Crystal & Symmetry & Theory & Static permittivity & experimental value \\
\hline
RaYInO₄ & Pca2₁ & HSE & 16.3 & - \\
ternary skutterudite Ge₃Ir₂S₃ & - & r²SCAN+rVV10 & 16.7 & - \\
CsSbAsS₄ & P1̄ & r²SCAN+rVV10 & 16.0 & - \\
CaAl2O4 & P21/c & r²SCAN & 9.4 & - \\
α-Zn2V2O7 & C2/c & r²SCAN & 9.4 & static permittivity = 9.67 (polycrystal, microwave dielectric measurement) \\
LiNbO3-type zinc metastannate & R3c & r²SCAN & 15.7 & - \\
ferroelectric lithium tantalate & R3c & r²SCANh & 35.8 & static permittivity = 41 \\
Ba4Nb2O9 & P-3c1 & r²SCAN & 22.1 & - \\
Zn₃Ta₂O₈ & C2/c & r²SCAN0 & 12.6 & - \\
Ca₄Nb₂O₉ & P2₁/c & HSE & 36.8 & Ca4Nb2O9 (phase not stated): static permittivity = 28 (ceramic, microwave frequency) \\
ZnBeO₂ & I4̄2d & r²SCANh & 8.2 & - \\
barium magnesium tantalate & P3̄m1 & HSE & 29.1 & static permittivity = 24 (ceramic, microwave frequency) \\
CrO(PO₄) & P4/n & r²SCAN+rVV10, with HSE06's ε∞ & 7.9 & - \\
ZnScGaO₄ & R3m & r²SCAN & 14.5 & - \\
chalcopyrite copper aluminum ditelluride & - & r²SCAN+rVV10 & 10.1 & - \\
CuCd₂GaTe₄ & I4̄ & r²SCAN+rVV10 & 12.0 & - \\
YPtF7 & P21 & r²SCAN0 & 5.7 & - \\
Li5MnF8 & Cmmm & r²SCAN+U, with HSE06's ε∞ & 8.6 & - \\
Ca₃VN₃ & Cmcm & r²SCAN & 17.6 & - \\
SrVO2(PO4) & P21/c & r²SCAN & 12.4 & - \\
aluminum tantalate & C2/m & r²SCAN0 & 10.5 & - \\
InAsS₃ & Cmc2₁ & HSEsol & 33.2 & - \\
Pr₃O₄I & Cmcm & r²SCAN & 12.0 & - \\
inverse spinel nickel ferrite & Imma & r²SCAN+U, with HSE06's ε∞ & 13.2 & NiFe2O4 (spinel, Fd-3m): static permittivity = 8.9 (polycrystal, 298 K) \\